We ran GGA-PBEsol on CoSnF6 (space group I4/m) (ferromagnetic (001) planes stacked antiferromagnetically) (remark: doubtful: the run may have ended in a false, metastable or unconverged electronic or spin state) and found that its calculated energy gap is 0.00 eV.
When Ba2Al2P2O (space group I4/mmm) (at the lattice parameters of Ba2Sc2P2O) is calculated with SCAN, the DOS within ~0.2 eV of EF is 0.383 states/eV per atom.
When alpha-PbO2-type GeO2 is calculated with SevenNet-0 (machine-learned potential), the cell volume per atom is 9.5 Å^3/atom. When GeO2 (P42/mnm) is measured, the volume is 9.21 Å³/atom (diffraction).
We ran GGA-PBEsol on In2VF6 (space group C2/m) (nonmagnetic calculation) and found that its unit-cell edge length a is 6.571 angstrom, its b-axis lattice constant is 7.429 angstrom, its c lattice constant is 6.516 angstrom, its ρ is 4.453 g/cm³ and its average nearest-neighbor distance is 1.990 angstrom.
When CsRbSnI6 (space group P42/mmc) is calculated with HSE, the calculated energy gap is 0.64 eV.
When ordered Hf0.5Zr0.5S1.75Se0.25 (space group P3m1) is calculated with r2SCAN+D3(BJ), the energy at which optical absorption first reaches 10 per micrometre is 1.904 eV, the R at 589 nm is 36.56 %, the 589 nm refractive index is 3.791, the extinction coefficient at 589 nm is 0.975, the 193 nm refractive index is 2.317 and the extinction coefficient at 193 nm is 1.969.
We ran HSE on Ga3Al4P6As (space group R3m) and found that its unit-cell edge length a is 3.881 angstrom, its c lattice constant is 66.52 angstrom, its ρ is 3.318 g/cm³, its average nearest-neighbor distance is 2.369 angstrom, its minimum first-shell coordination distance d_min of As is 2.405 angstrom and its longest As–X distance (X = first-shell neighbor) is 2.448 angstrom.
We ran r²SCAN on Fe5RhPt2 (space group I4/mmm) and found that its net spin moment is 2.04 μ_B/atom.
When HfSn2PtS8 (space group P3m1) (+2.4% biaxial strain parallel to (0001)) is calculated with r2SCAN+rVV10, the energy at which optical absorption first reaches 10 per micrometre is 1.983 eV, the R at 589 nm is 34.20 %, the 589 nm refractive index is 3.672, the extinction coefficient at 589 nm is 0.704, the 193 nm refractive index is 2.288 and the extinction coefficient at 193 nm is 1.836.
We ran r²SCAN on PbSi5 (space group Fmm2) (at 1 GPa) and found that its longest Pb–X distance (X = first-shell neighbor) is 2.680 angstrom and its dilatation ΔV/V is -1.366 %.
We ran revTPSS on Pb2H3Br (space group P-3m1) and found that its cell volume per atom is 17.6 Å^3/atom.
When Sc2ZrO (space group P63/mmc) is calculated with GGA-PBEsol, the cell volume per atom is 16.8 Å^3/atom.
We ran DFT-LDA on SrCaTe4 (space group P4/nbm) and found that its formation energy per atom is -1.13 eV atom⁻¹.
We ran PBEsol+SOC on U3Si (space group I4/mcm) and found that its DOS within ~0.2 eV of EF is 2.203 states/eV per atom and its relative total energy (Pm-3m phase taken as zero) is -32.11 meV atom⁻¹.
We ran r²SCAN on CaCoS2O8 (space group C2/m) (uniaxial strain ∥ [100]: +0.5%) and found that its largest local magnetic moment (spin contribution) is 2.730 μ_B, its E_strain is -0.016 meV atom⁻¹ and its longitudinal stress in uniaxial tension (+) or compression (−) is 0.361 GPa.
When Ti3TaNb2GeSi2 (space group Amm2) is calculated with LAK, the DOS within ~0.2 eV of EF is 0.702 states/eV per atom.
When HfZr2VS8 (space group C222) is calculated with GGA-PBEsol, the DOS within ~0.4 eV of EF is 0.377 states/eV per atom, the spin polarization ratio near the Fermi energy is 68.63 % and the largest local magnetic moment (spin contribution) is 1.020 μ_B.
We ran PBEsol+DMFT on TiTa2Ge2 (space group P4/mbm) (applied [001]–[100] shear of +6.75%) and found that its largest persistent d-electron local moment in the paramagnet is 0.092 μ_B, its maximum instantaneous local moment of a d shell is 1.600 μ_B and its quasiparticle mass enhancement factor m*/mb is 1.078.
We ran GAM on TaW5Mo (space group Fmm2) and found that its DOS within ~0.2 eV of EF is 0.395 states/eV per atom.
When Mn2Ga2S5 (space group P-3m1) (ferromagnetic configuration) is calculated with rev-vdW-DF2, the formation energy per atom is -0.68 eV atom⁻¹.
We ran PBEsol+D3(BJ) on CuAuSn (space group I4/mmm) and found that its DOS within ~0.2 eV of EF is 0.300 states/eV per atom.
We ran SevenNet-l3i5 (machine-learned potential) on AgAuGa2Se4 (space group I-4) and found that its formation energy per atom is -0.37 eV atom⁻¹.
We ran r²SCAN on BeFeSi (space group I4mm) and found that its directionally averaged hole effective mass (harmonic mean) is 0.382 m_0.
We ran GGA-PBEsol on Ga2Al3BAs6 (space group Cm) (+1.2% biaxial strain in the (010) plane) and found that its electron band mass is 0.15 m_0.